With DFT-PBEsol, we obtain for NbCs3O4 [Imm2, #44] (remark: without LO-TO splitting) a highest Γ-point phonon frequency of 816 cm⁻¹. Calculations on LaLuCo2Si2 [Imma] (-2.4% uniaxial strain along [100]) with DFT-PBEsol (remark: without LO-TO splitting) yield a highest Γ-point phonon frequency of 404 cm⁻¹. Calculations on Pt8B3C [P422, #89] (on the lattice of Fe8B3C) with DFT-r2SCAN (remark: without LO-TO splitting) yield a highest Γ-point phonon frequency of 709 cm⁻¹. With BEEF-vdW, we obtain for antiperovskite PdCo3N (remark: without LO-TO splitting) a highest Γ-point phonon frequency of 548 cm⁻¹. With DFT-PBEsol, we obtain for SnGe5Se5Te [P3m1, #156] (at 0.5 GPa) (remark: without LO-TO splitting) a highest Γ-point phonon frequency of 192 cm⁻¹. With DFT-r2SCAN, we obtain for tetragonal double perovskite strontium zinc tungstate (remark: without LO-TO splitting) a highest Γ-point phonon frequency of 846 cm⁻¹. As measured, Sr2ZnWO6 (P21/c) has a highest zone-centre phonon of 855 cm⁻¹ (powder, Raman). With MACE-MPA-0 (machine-learned potential), we obtain for Mn2TbB2 [I4/mmm, #139] (remark: not the ground state; without LO-TO splitting) a highest Γ-point phonon frequency of 460 cm⁻¹. With DFT-PBEsol, we obtain for AlAg2La3 [P-3m1, #164] (remark: without LO-TO splitting) a highest Γ-point phonon frequency of 207 cm⁻¹. With DFT-r2SCAN, we obtain for CoLuPO [P4/nmm, #129] (-0.75% biaxial strain in the (001) plane) (remark: without LO-TO splitting) a highest Γ-point phonon frequency of 584 cm⁻¹. With DFT-PBEsol, we obtain for LuCaSeS [R3m, #160] (remark: without LO-TO splitting) a highest Γ-point phonon frequency of 284 cm⁻¹. With DFT-PBEsol, we obtain for greenockite (cadmium sulfide) (-2% uniaxial strain along [0001]) (remark: without LO-TO splitting) a highest Γ-point phonon frequency of 298 cm⁻¹. As measured, CdS (F-43m) has a highest zone-centre phonon of 246 cm⁻¹ (film, 4.1 nm, 100 K, in situ resonant Raman). Calculations on VNO2F6 [Cmmm, #65] (at 4 GPa) with optPBE-vdW (remark: without LO-TO splitting) yield a highest Γ-point phonon frequency of 2427 cm⁻¹.